When MgAl₂S₄ (No. 227) is calculated with GGA-PBEsol, the me* is 0.39 m₀.
When TaIrNiAl (No. 99) is calculated with GGA-PBEsol (remark: doubtful), the intraband plasma frequency ωp (E ∥ c) is 4.724 eV.
We ran PET-OMAD-S (machine-learned potential) on LiCu₂Al (No. 225) and found that its polycrystalline shear modulus in the Voigt-Reuss-Hill approximation is 39.62 GPa, its Young's modulus (Voigt–Reuss–Hill average) is 103.8 GPa, its elastic stiffness coefficient c11 is 107.0 GPa, its elastic stiffness coefficient c12 is 82.53 GPa, its elastic stiffness coefficient c44 is 82.24 GPa and its Hill-averaged Poisson ratio is 0.309.
We ran PBE+D3 on BN (F-43m) (at 2 GPa) and found that its V/N is 5.9 Å3/atom. Experimentally, BN (F-43m) at ambient pressure has a volume of 5.91 Å³/atom (diffraction).